With r²SCAN, we obtain for chalcopyrite MgSiN2 (I-42d) a calculated band-gap energy of 4.05 eV. As measured, MgSiN2 (wurtzite-type superstructure, orthorhombic, Pna21) has a band gap of 5.6 eV (powder, X-ray absorption and emission spectroscopy).

Calculations on LiAl5O8 (F-43m) with r2SCAN+rVV10 yield a calculated band-gap energy of 5.85 eV.

Calculations on CuBiTe<sub>2</sub> (Pnma) with HSE06 yield a calculated band-gap energy of 0.76 eV.

With DD-r2SCANH with spin-orbit coupling, we obtain for Al2GeTe (I-42d) a calculated band-gap energy of 1.60 eV.

Calculations on Gd6WO12 (R-3) with HSE06 yield a calculated band-gap energy of 4.35 eV.

With DD-r2SCANH with spin-orbit coupling, we obtain for CuCd2GaTe4 (I-4) a calculated band-gap energy of 1.08 eV.

With HSE06, we obtain for Zn24PaV15O64 (Cm) a calculated band-gap energy of 4.22 eV.

With HSE06, we obtain for TlCaCl3 (Pnma) a calculated band-gap energy of 5.37 eV.

Calculations on Nb<sub>4</sub>In<sub>3</sub>Bi<sub>8</sub>SbO<sub>28</sub> (P2/m) (no spin) with HSE06 yield a calculated band-gap energy of 1.71 eV.

Calculations on K2CdO2 (Pbcn) with DD-RSH-CAM with spin-orbit coupling yield a calculated band-gap energy of 4.33 eV.

Calculations on Co<sub>8</sub>Si (I4/mmm) with r²SCAN yield a calculated band-gap energy of 0.00 eV.

Calculations on rhombohedral LaOF (R-3m) with TASK yield a calculated band-gap energy of 5.69 eV.

With HSE06, we obtain for GaHf<sub>2</sub>C (P6<sub>3</sub>/mmc) a calculated band-gap energy of 0.00 eV.

Calculations on GaNi<sub>2</sub>Ge<sub>3</sub> (C222<sub>1</sub>) with r²SCAN yield a calculated band-gap energy of 0.00 eV.

Calculations on InSbTe<sub>3</sub> (P2<sub>1</sub>/m) with G0W0 with spin-orbit coupling yield a calculated band-gap energy of 0.48 eV.

With HSE06+D3, we obtain for AlInAuCuSe<sub>4</sub> (I-4) a calculated band-gap energy of 1.07 eV.